DFT results

Cs3TaS4 (Cmc21)
functional: G0W0@r²SCAN
computed excess of the least direct gap over the band gap by G0W0, before the exciton: 0.02 eV

RhIr2B3 (P63/mmc)
functional: r2SCAN meta-GGA
bulk modulus: 317 GPa

CoIrBe₂ (Fm3̄m, cubic), double counting: fixed, kelvin: 600
functional: PBEsol+DMFT at 600 K with a fixed double counting, paramagnetic
paramagnet's gap by DMFT: 0.0 eV
mass enhancement by DMFT: 1.5
electronic heat capacity coefficient γ by DMFT, per formula unit: 14.0 mJ/(mol K²)
paramagnet's largest lasting local moment along one axis by DMFT: 0.4 μB
largest instantaneous local moment along one axis by DMFT: 1.38 μB

Fe₂O(AsO₄) (P2₁/c, monoclinic)
functional: r²SCAN+U
formation energy: -1.56 eV/atom

CrMnOsAl (F4̄3m, cubic)
functional: r2SCAN meta-GGA
formation energy: -0.19 eV/atom

K6CaSi8 (Pa-3)
functional: r2SCAN meta-GGA
density: 1.55 g/cm³
cohesive energy: 3.09 eV/atom

Tl₂F₃ (P2₁/c, monoclinic)
functional: r²SCAN+rVV10
bulk modulus: 34 GPa

CeIr₅ (F4̄3m, cubic)
functional: GGA-PBE
volume: 17.1 Å³/atom
observed: CeIr5 (P6/mmm): volume 17.43 Å³/atom (diffraction)